MACE-MPA-0 (machine-learned potential) predicts that Fe5Mn3 (space group Im-3m, No. 229) has a longitudinal speed of sound in a polycrystal of 5.138 km/s, a transverse speed of sound in a polycrystal of 3.162 km/s and an elastic Debye temperature of 464.3 K.
PBEsol predicts that Al2PAs (space group Pm) has a longitudinal speed of sound in a polycrystal of 6.654 km/s, a transverse speed of sound in a polycrystal of 3.721 km/s and an elastic Debye temperature of 442.8 K.
SevenNet-l3i5 (machine-learned potential) predicts that Al3As2Sb (space group C222, No. 21) has a longitudinal speed of sound in a polycrystal of 5.055 km/s, a transverse speed of sound in a polycrystal of 2.657 km/s and an elastic Debye temperature of 298.2 K.
MACE-MPA-0 (machine-learned potential) gives Zr2SiN4 (space group Fd-3m, No. 227) a longitudinal speed of sound in a polycrystal of 8.539 km/s, a transverse speed of sound in a polycrystal of 4.695 km/s and an elastic Debye temperature of 682.6 K.
EAM (force field) gives Mo3Ni (space group Pm-3m, No. 221) a longitudinal speed of sound in a polycrystal of 4.000 km/s, a transverse speed of sound in a polycrystal of 1.814 km/s and an elastic Debye temperature of 242.6 K.
RPBE gives L12 CuAu3 a longitudinal speed of sound in a polycrystal of 3.137 km/s, a transverse speed of sound in a polycrystal of 1.300 km/s and an elastic Debye temperature of 169.1 K.
Experimentally, unstrained NaCl (Fm-3m) has a longitudinal speed of sound of 4.666 km/s (isotropic speed), a transverse speed of sound of 2.61 km/s (300 K, isotropic average from single-crystal constants) and a Debye temperature of 281 K (298 K, calorimetric, room temperature fit). MACE-MPA-0 (machine-learned potential) predicts that NaCl (lattice parameters set to AgCl values) has a longitudinal speed of sound in a polycrystal of 4.603 km/s, a transverse speed of sound in a polycrystal of 2.672 km/s and an elastic Debye temperature of 313.8 K.
PET-OMAD-S (machine-learned potential) gives Sr6N2BiAs (space group Fm-3m, No. 225) (lattice parameters set to Sr6N2BiSb values) a longitudinal speed of sound in a polycrystal of 4.543 km/s, a transverse speed of sound in a polycrystal of 2.887 km/s and an elastic Debye temperature of 313.8 K.
In the lab, Mg2Sn (Fm-3m) shows a Debye temperature of 340 K (from elastic constants, from measured elastic constants). PET-MAD-S 1.6+D3(BJ) (machine-learned potential) gives antifluorite Mg2Sn a longitudinal speed of sound in a polycrystal of 4.971 km/s, a transverse speed of sound in a polycrystal of 3.034 km/s and an elastic Debye temperature of 340.6 K.
PET-OMat-S (machine-learned potential) predicts that Co2P (space group Fm-3m, No. 225) has a longitudinal speed of sound in a polycrystal of 7.148 km/s, a transverse speed of sound in a polycrystal of 3.938 km/s and an elastic Debye temperature of 580.3 K.
r²SCAN predicts that Zn6WO8 (space group Fm-3m) (remark: doubtful) has a longitudinal speed of sound in a polycrystal of 5.133 km/s, a transverse speed of sound in a polycrystal of 2.514 km/s and an elastic Debye temperature of 379.9 K.
MACE-MPA-0 (machine-learned potential) gives Hf3TaC4 (space group Pm-3m, No. 221) a longitudinal speed of sound in a polycrystal of 6.821 km/s, a transverse speed of sound in a polycrystal of 4.136 km/s and an elastic Debye temperature of 591.8 K.
MACE-MPA-0 (machine-learned potential) gives SnPb3Te4 (space group Pm-3m, No. 221) a longitudinal speed of sound in a polycrystal of 2.969 km/s, a transverse speed of sound in a polycrystal of 1.659 km/s and an elastic Debye temperature of 168.5 K.
Experiment gives Co (Fm-3m) a Debye temperature of 410 K (cubic). Experiment gives Co (P63/mmc) a longitudinal speed of sound of 5.88 km/s (293 K). Experiment gives Co (fcc + hcp) a transverse speed of sound of 2.98 km/s (polycrystal, cast, mixed 33% fcc and 67% hcp). EAM (force field) gives fcc Co a longitudinal speed of sound in a polycrystal of 5.406 km/s, a transverse speed of sound in a polycrystal of 2.615 km/s and an elastic Debye temperature of 391.5 K.
Experimentally, MnCo2Ga (Fm-3m) has a Debye temperature of 360 K (L21 full Heusler, single crystal, calorimetric, specific heat). PET-OMat-S (machine-learned potential) predicts that Heusler MnCo2Ga (space group Fm-3m) has a longitudinal speed of sound in a polycrystal of 6.179 km/s, a transverse speed of sound in a polycrystal of 3.406 km/s and an elastic Debye temperature of 500.4 K.
In experiments on unstrained GaSb (zincblende, F-43m), the Debye temperature is 266 K (300 K). LDA predicts that GaSb (lattice parameters set to InSb values) (remark: doubtful) has a longitudinal speed of sound in a polycrystal of 3.281 km/s, a transverse speed of sound in a polycrystal of 2.261 km/s and an elastic Debye temperature of 226.1 K.
In the lab, BaSi2 (Pnma) shows a longitudinal speed of sound of 4.1 km/s (measured sound velocity) and a Debye temperature of 260 K. PET-OMAD-S (machine-learned potential) predicts that cubic BaSi2 (space group P4132) has a longitudinal speed of sound in a polycrystal of 4.704 km/s, a transverse speed of sound in a polycrystal of 2.777 km/s and an elastic Debye temperature of 314.2 K.
MACE-MPA-0 (machine-learned potential) predicts that CsCl-type RhIn has a longitudinal speed of sound in a polycrystal of 4.385 km/s, a transverse speed of sound in a polycrystal of 2.096 km/s and an elastic Debye temperature of 273.0 K.
Experiment gives LuH2 (Fm-3m) a Debye temperature of 361 K. PET-OMat-S (machine-learned potential) predicts that cubic LuH2 has a longitudinal speed of sound in a polycrystal of 4.225 km/s, a transverse speed of sound in a polycrystal of 2.504 km/s and an elastic Debye temperature of 376.9 K.
PBEsol predicts that antiperovskite Sc3InC (space group Pm-3m, No. 221) has a longitudinal speed of sound in a polycrystal of 6.845 km/s, a transverse speed of sound in a polycrystal of 4.299 km/s and an elastic Debye temperature of 534.8 K.
As measured, PbS (Fm-3m) has a longitudinal speed of sound of 3.649 km/s (295 K, Voigt-Reuss-Hill average of measured elastic constants), a transverse speed of sound of 1910 m/s, or 1.91 km/s (NaCl type) and a Debye temperature of 220 K (calorimetric, average over 20-260 K). PBEsol gives galena (PbS) (space group Fm-3m, No. 225) a longitudinal speed of sound in a polycrystal of 3.676 km/s, a transverse speed of sound in a polycrystal of 2.070 km/s and an elastic Debye temperature of 232.7 K.
PBE predicts that GeSi11 (space group Cm, No. 8) has a longitudinal speed of sound in a polycrystal of 8.122 km/s, a transverse speed of sound in a polycrystal of 4.898 km/s and an elastic Debye temperature of 586.6 K.
PBEsol gives CoAl2 (space group P-3m1, No. 164) a longitudinal speed of sound in a polycrystal of 6.696 km/s, a transverse speed of sound in a polycrystal of 3.698 km/s and an elastic Debye temperature of 518.1 K.
Measurements on HgTe (F-43m) find a longitudinal speed of sound of 2.76 km/s (298 K) and a Debye temperature of 143 K (zincblende, T → 0 limit, from elastic constants, ultrasonic pulse superposition). PBE gives zinc-blende HgTe a longitudinal speed of sound in a polycrystal of 2.646 km/s, a transverse speed of sound in a polycrystal of 1.327 km/s and an elastic Debye temperature of 133.3 K.